Simulation summary

Calculations on chromium germanium carbide MAX phase with optB88-vdW yield a spin moment of Cr of 0.77 μB.

Experiment gives I (Cmce) a refractive index of 3.34 (at 1800 nm). Calculations on orthorhombic elemental iodine (on the r2SCAN+D4 structure) with DFT-r2SCAN (remark: of the electrons alone, at long wavelengths) yield a refractive index of 3.15 and a birefringence of 2.47.

Experimentally, Li2S (Fm-3m) has a volume of 15.62 Å³/atom (diffraction). Calculations on antifluorite dilithium sulfide in Fm-3m with SCAN yield a volume of 15.3 Å³ per atom.

As measured, NiY (Pnma) has a volume of 20.34 Å³/atom (diffraction). Calculations on FeB-type NiY in Pnma with BEEF-vdW yield a volume of 20.5 Å³ per atom.

When LiF (Fm-3m) is measured, the volume is 8.17 Å³/atom (diffraction). Calculations on lithium fluoride with SCAN yield a volume of 7.9 Å³ per atom.

Experimentally, KCoF3 (Pm-3m) has a refractive index of 1.468 (powder, at 589 nm, grain immersion). Calculations on perovskite potassium trifluorocobaltate(II) with RPBE (remark: of the electrons alone, at long wavelengths) yield a refractive index of 1.68 and a birefringence of 0.000.

Calculations on V2AlC MAX phase in P63/mmc with AM05 yield a volume of 11.7 Å³ per atom.

When In3Gd (Pm-3m) is measured, a = 4.606 Å (powder, 297 K, X-ray diffraction). With r2SCAN+rVV10, we obtain for cubic In3Gd in Pm-3m a lattice constant a of 4.602 Å.

In the lab, RuSe2 (Pa-3) shows a formation enthalpy of -175.3 kJ/mol (298 K). With DFT-r2SCAN, we obtain for RuSe2 in Pa-3 an energy of formation of -0.52 eV per atom.

With B3LYP, we obtain for Cs2AgBiBr6 in Fm-3m a volume of 39.5 Å³ per atom.

Experiment gives TiCo (Pm-3m) a formation enthalpy of -82.6 kJ/mol (298 K, direct synthesis calorimetry). With DFT-r2SCAN, we obtain for B2 TiCo in Pm-3m an energy of formation of -0.41 eV per atom.

With B3LYP, we obtain for perovskite lanthanum indium oxide (on the r2SCAN structure) a calculated band gap of 4.64 eV.

With DFT-HSE06, we obtain for germanium a calculated least direct gap of 0.72 eV.

With DFT-r2SCAN, we obtain for spinel CdTm2S4 a volume of 24.5 Å³ per atom.

With optB86b-vdW, we obtain for CsCl-type LaAg in Pm-3m an energy of formation of -0.26 eV per atom.

Calculations on spinel CdCr2O4 in Fd-3m with r2SCANh yield an energy of formation of -2.20 eV per atom.